cobalt nickel silicide (Co3NiSi8) (Cmmm), (001)-plane biaxial strain: +1%, cell clamped out of plane by PET-MAD-S 1.6 (machine-learned potential) => E_strain 2.840 meV/atom, mean biaxial stress (tension positive) 3.559 GPa
gallium aluminum antimonide (Ga3AlSb4) (P3m1) by PBE+D3(BJ) => heat of formation -0.08 eV/atom
vanadium sulfide (V2S5) (Cmmm) by DFT-LDA => density of states within about 0.2 eV of the Fermi energy 0.631 states/eV per atom, spin polarization around the Fermi energy 11.27 %, largest atomic spin magnetic moment 0.427 μ_B
titanium niobium vanadium nitride (Ti2NbVN4) (R3m), (10-10)-plane biaxial strain: +1.5% by MACE-MPA-0 (machine-learned potential) => E_strain 5.228 meV/atom, mean biaxial stress (tension positive) 5.798 GPa
gallium yttrium nitride (GaY3N4) (P-43m) by DFT (PBE) => compression modulus 116 GPa
SiGe (C2/m) by r2SCAN meta-GGA => Voigt–Reuss–Hill shear modulus 63.14 GPa, isotropic Young's modulus in the Voigt–Reuss–Hill (VRH) scheme 151.6 GPa, polycrystalline Poisson's ratio ν (Hill average) 0.201, estimated Vickers hardness (empirical correlation) 9.534 GPa, polycrystalline longitudinal sound velocity 6.562 km s⁻¹
cuprite Cu2O, (111)-plane biaxial strain: -1.2% by SevenNet-0+D3(BJ) (machine-learned potential) (remark: without LO-TO splitting) => highest Γ-point phonon frequency 626 cm^-1; vs measured: unstrained Cu2O (cuprite, Pn-3m): highest zone-centre phonon = 605 cm⁻¹ (single crystal, infrared reflectance with Kramers-Kronig transformation)
cadmium mercury zinc telluride (Cd2HgZn3Te6) (P3m1) by DFT (PBE) => theoretical Eg^dir 0.420 eV
magnesium zinc oxide (Mg2Zn3O5) (Imm2) by SevenNet-0 (machine-learned potential) => mean atomic volume 12.4 Å³/atom
WCrP2Cl2 (P-6m2) by DFT (PBEsol) => density of states within about 0.2 eV of the Fermi energy 0.824 states/eV per atom
antiperovskite Sr3SnO by MACE-MPA-0 (machine-learned potential) => heat of formation -1.57 eV/atom
rutile HfO2, (001)-plane biaxial strain: +1.2% by DFT (PBE) => ε⊥ (normal to the (001) plane) -0.706 %
rubidium tin sulfide (Rb4SnS4) (P-43m) by DFT (PBE) => compression modulus 13 GPa
PtNiCo3 intermetallic (P3m1) by AM05 => magnetization M 1.26 μB/atom
B3 AlAs, pressure: 6 GPa by PBE+D3(BJ) => ε(0) 10.7; vs measured: AlAs (zincblende, F-43m) at ambient pressure: static permittivity = 10.06
PtSe, sheet by DFT (PBEsol) (remark: without LO-TO splitting) => highest Γ-point phonon frequency 216 cm^-1